Computed values

Calculations on a sheet of InGaSSe (+0.5% biaxial strain in its plane) with r2SCAN meta-GGA yield a CBM depth below vacuum of 4.19 eV.

Calculations on orthorhombic GaAlNAs [Pmc21] with MACE-MPA-0 (machine-learned potential) (remark: doubtful: it relaxed to a cell whose proportions differ from the given one's by over 8%; without LO-TO splitting) yield a highest optical phonon frequency at Γ of 576 1/cm.

With revPBE+D3(BJ), we obtain for trigonal Sb3Al3N2As4 [P3m1] a formation enthalpy of 0.15 eV/atom.

With r2SCAN meta-GGA, we obtain for hexagonal AgCl [P63mc] a calculated electronic band gap of 1.54 eV. Experiment gives AgCl (Fm-3m) a band gap of 3.33 eV.

Calculations on hexagonal MoNbTe4 [P-6m2] with PET-OMat-S (machine-learned potential) (remark: doubtful: it includes the strain energy of another functional's geometry) yield a formation enthalpy of -0.35 eV/atom.

Calculations on trigonal TiS2 [P-3m1] (+2.4% equibiaxial strain in (0001), other strain components zero) with DFT-LDA (remark: without LO-TO splitting) yield a highest optical phonon frequency at Γ of 369 1/cm.

With r2SCAN meta-GGA, we obtain for simple cubic Sn an average volume per atom of 28.5 Å³/atom. When Sn (I41/amd) is measured, the volume is 27.06 Å³/atom (298 K, diffraction).

With r2SCAN meta-GGA, we obtain for monoclinic Sr2ZrCN4 [C2/m] a D(E) averaged from about 0.2 eV below to about 0.2 eV above EF of 0.403 states/eV per atom.

With GFN1-xTB (tight binding), we obtain for cubic MgAg6Cl8 [Fm-3m] (biaxial ε∥ = -0.8%, (110) plane) a ΔE vs. the undeformed cell of 0.506 meV per atom and a ⟨σ∥⟩ (tension positive) of -0.447 GPa.

With DFT (PBE), we obtain for trigonal YLuAl2O6 [P-3m1] a hole effective mass mh* harmonically averaged over directions of 1.196 m₀.

Calculations on rhombohedral LuGa2AlO6 [R3] with r2SCAN meta-GGA yield an electron effective mass of 0.32 m₀.

With DFT (PBEsol), we obtain for Li2GeO3 [Cmc21] (-1.6% biaxial strain in the (001) plane) a longest Li bond length in the first coordination shell of 2.089 angstrom and a perpendicular strain ε⊥ along the (001) normal of 1.131 %.

Calculations on tetragonal WSO6 [P4/mmm] (3 GPa) with DFT (PBEsol) yield a calculated electronic band gap of 0.00 eV.

With rigid-ion Morse (force field), we obtain for orthorhombic ordered Mg0.75Zn0.25O [Pmmm] (-2% axial strain in the [100] direction) a ΔE vs. the undeformed cell of 3.246 meV per atom and a uniaxial stress σ (positive in tension) of -5.605 GPa.

With SCAN, we obtain for rhombohedral MoSTe [R3m] (remark: doubtful: it includes the strain energy of another functional's geometry) a formation enthalpy of -0.57 eV/atom.

Calculations on hexagonal ordered Sn0.5Si0.5C [P63mc] (biaxial ε∥ = -0.8%, (0001) plane) with PBE+D3(BJ) yield a ΔE vs. the undeformed cell of 2.112 meV per atom and a ⟨σ∥⟩ (tension positive) of -3.279 GPa.

Calculations on tetragonal BaAl4 [I4/mmm] (biaxial ε∥ = +4.5%, (001) plane) with DFT (PBEsol) yield a D(E) averaged from about 0.2 eV below to about 0.2 eV above EF of 0.342 states/eV per atom.

Calculations on orthorhombic PHF2 [P212121] (biaxial ε∥ = -0.75%, (001) plane) with HSE06@PBE yield a calculated electronic band gap of 4.16 eV.

With PET-MAD-S 1.6 (machine-learned potential), we obtain for hexagonal TaNbCN [P-6m2] an average volume per atom of 11.2 Å³/atom.

Calculations on orthorhombic K2BaSi4 [Ima2] with CHGNet 0.3.0 (machine-learned potential) (remark: doubtful: it relaxed to a cell whose proportions differ from the given one's by over 8%) yield an average volume per atom of 30.4 Å³/atom.

With DFT (PBEsol), we obtain for tetragonal Sr2RuNbO6 [I4/m] (biaxial ε∥ = -1%, (001) plane) a calculated electronic band gap of 0.00 eV.

Calculations on orthorhombic W2MoReS8 [Imm2] (-2.4% axial strain in the [100] direction) with optB88-vdW yield a D(E) averaged from about 0.4 eV below to about 0.4 eV above EF of 0.221 states/eV per atom, a ΔE vs. the undeformed cell of 5.450 meV per atom and a uniaxial stress σ (positive in tension) of -4.297 GPa.

With r2SCAN meta-GGA, we obtain for MgZrTiO5 [Amm2] (+4.5% shear strain between [100] and [010]) a calculated lowest direct band-gap energy E_dir of 3.551 eV.

Calculations on cubic ordered CaZr0.5Ti0.5O3 [Fm-3m] with DFT (PBEsol) yield a density of 4.189 g/cm^3, a mean nearest-neighbour distance of 2.116 angstrom, a lattice parameter along the a axis of 7.936 angstrom and an average of the 12 shortest interatomic distances from the Ca site of 2.806 angstrom.

With PBE+rVV10L, we obtain for trigonal SnSeTe [P-3m1] an average volume per atom of 29.3 Å³/atom.

With DFT-LDA, we obtain for t-HfO2 (-3.6% equibiaxial strain in (001), other strain components zero) a calculated electronic band gap of 4.26 eV. In experiments on HfO2 (phase not stated), the band gap is 6.0 eV (gate dielectric).

Calculations on SbNbO4 [Cmmm] with DFT-LDA yield a calculated electronic band gap of 0.37 eV. In the lab, SbNbO4 (Pna21) shows a band gap of 3.1 eV (powder, diffuse reflectance).

With r2SCAN+D4, we obtain for tetragonal KMgSb [P4/nmm] an electron effective mass of 0.29 m₀.

Calculations on tetragonal ordered Cd0.5Zn0.5S [P-4m2] (keeping the CdZnSe2 lattice) with GW (G0W0 from PBE) yield a calculated electronic band gap of 1.86 eV.

With PBE+U, we obtain for triclinic BaYFe4O7 [P1] a lattice parameter along the a axis of 6.314 angstrom, a b lattice parameter of 6.369 angstrom and a unit-cell parameter c of 6.409 angstrom.

Calculations on hexagonal TaSe2 [P63/mmc] (keeping the TaS2 lattice) with PBE+D3(BJ) yield a D(E) averaged from about 0.2 eV below to about 0.2 eV above EF of 0.643 states/eV per atom, a direction-averaged Drude plasma frequency of 3.599 eV, an intraband plasma frequency ωp (E ∥ ab) of 4.031 eV, a c-axis Drude plasma frequency of 2.523 eV, a ρ0λ averaged over transport directions of 14.65 10⁻¹⁶ Ω m² and an ab-plane ρ × λ of 11.69 10⁻¹⁶ Ω m².

Calculations on tetragonal Li2PdH4 [I4/mmm] (biaxial ε∥ = +3%, (001) plane) with DFT (PBE) yield an average volume per atom of 10.0 Å³/atom.